Q: What does DFT-LDA give for InGaSeTe in Cm, No. 8?
A: The formation enthalpy is -0.3 eV/atom.

Q: What does PET-OMat-S (machine-learned potential) give for AuIn₂ in Fm3̄m, No. 225?
A: The formation enthalpy is -0.3 eV/atom.
In the lab, it shows a formation enthalpy of -18 kcal/mol (298.15 K).

Q: What does GGA-PBEsol give for vacancy-ordered double perovskite Rb₂PtI₆?
A: The formation enthalpy is -1.0 eV/atom.

Task: estimate the rev-vdW-DF2 result for a sheet of Sn2S3Se in Cm (1 layer).
Answer: formation enthalpy -0.4 eV/atom

Q: What does GGA-PBEsol give for SnO₂ in P3₂21, No. 154?
A: The formation enthalpy is -1.4 eV/atom.
When SnO2 (tetragonal, P42/mnm) is measured, the formation enthalpy is -577.6 kJ/mol (298.15 K).

Q: What does PET-OMat-S (machine-learned potential) give for In₂Ga₄As₅Sb in P3m1, No. 156?
A: The formation enthalpy is -0.2 eV/atom.

Q: What does PET-OMat-S (machine-learned potential) give for NiSeS in P2₁/c, No. 14?
A: The formation enthalpy is -0.2 eV/atom.

Q: What does GGA-PBE give for H₄NiPdS₂O₁₀ in P1̄, No. 2?
A: The formation enthalpy is -1.1 eV/atom.

Q: What does MACE-MPA-0 (machine-learned potential) give for Hf3GeSi4O16 in P1?
A: The formation enthalpy is -3.0 eV/atom.

Q: What does GGA-PBEsol give for Na₃Ag₂Cl₅ in Immm, No. 71?
A: The formation enthalpy is -1.3 eV/atom.

Task: estimate the DFT-LDA result for NaLiTaNbO6 in R3 (remark: doubtful: it includes the strain energy of another functional's geometry).
Answer: formation enthalpy -2.9 eV/atom

Q: What does PET-OMat-S (machine-learned potential) give for a sheet of WMoTeS3?
A: The formation enthalpy is -0.6 eV/atom.

Q: What does PET-MAD-S 1.6 (machine-learned potential) give for LaCu2Sn2 in P4/nmm?
A: The formation enthalpy is -0.5 eV/atom.

Task: estimate the r2SCAN+D3(BJ) result for HfTiV₂Si₈ in Cm, No. 8.
Answer: formation enthalpy -0.4 eV/atom

Task: estimate the PBEsol+D3 result for Cd3ZnTe2Se2 in Cmm2.
Answer: formation enthalpy -0.4 eV/atom

Q: What does GGA-PBEsol give for Ba₃Pd₆P₃SbAs₂ in Cm, No. 8?
A: The formation enthalpy is -0.8 eV/atom.

Q: What does rev-vdW-DF2 give for a sheet of ordered Sn₀.₇₅Ge₀.₂₅O in P2₁, No. 4 (1 ML)?
A: The formation enthalpy is -1.3 eV/atom.

Task: estimate the PET-OMat-S (machine-learned potential) result for AuNi₃Sn₄ in P2/m, No. 10.
Answer: formation enthalpy -0.2 eV/atom

Task: estimate the MACE-MPA-0 (machine-learned potential) result for ordered Al₀.₇₅In₀.₂₅ in Pm3̄m, No. 221.
Answer: formation enthalpy 0.1 eV/atom

Task: estimate the DFT-LDA result for AlTaO₄ in C2/m, No. 12.
Answer: formation enthalpy -3.4 eV/atom

Task: estimate the rSCAN result for vacancy-ordered double perovskite Cs₂HfCl₆ (remark: doubtful: it includes the strain energy of another functional's geometry).
Answer: formation enthalpy -2.3 eV/atom

Q: What does GGA-PBE give for Zr₂PtNi in P2₁/m, No. 11?
A: The formation enthalpy is -0.8 eV/atom.

Q: What does r²SCAN give for BaSrZr₂O₆ in Cmmm, No. 65?
A: The formation enthalpy is -3.6 eV/atom.

Q: What does r2SCAN+rVV10 give for 2H-MoTe₂ in P6₃/mmc, No. 194?
A: The formation enthalpy is -0.3 eV/atom.
Experiment gives MoTe2 (P21/m) a formation enthalpy of -0.2902 eV/atom (powder, 298.15 K, quoted from O'Hare and Hope).

Q: What does SevenNet-0 (machine-learned potential) give for InGaAlAs₃ in P3m1, No. 156?
A: The formation enthalpy is -0.3 eV/atom.

Task: estimate the DFT-LDA result for AlGa₃P₂As₂ in Pm, No. 6.
Answer: formation enthalpy -0.4 eV/atom

Q: What does MACE-MPA-0 (machine-learned potential) give for Ge₂N₂O in Imm2, No. 44?
A: The formation enthalpy is -0.6 eV/atom.

Task: estimate the GGA-PBE result for Ti₂FeCo in P4/mmm, No. 123.
Answer: formation enthalpy -0.4 eV/atom

Task: estimate the r2SCAN+D4 result for a sheet of tetragonal BiOCl in P4/nmm, No. 129 (1 ML) (remark: doubtful: it includes the strain energy of another functional's geometry).
Answer: formation enthalpy -1.5 eV/atom

Task: estimate the r²SCAN result for Ga₂Al₃PSb₄ in R3m, No. 160.
Answer: formation enthalpy -0.3 eV/atom

Q: What does GGA-PBEsol give for Ba₂SrTi₃O₉ in Amm2, No. 38?
A: The formation enthalpy is -3.2 eV/atom.

Q: What does GGA-PBE give for Al4AsP3 in P-43m (remark: doubtful: it includes the strain energy of another functional's geometry)?
A: The formation enthalpy is -0.6 eV/atom.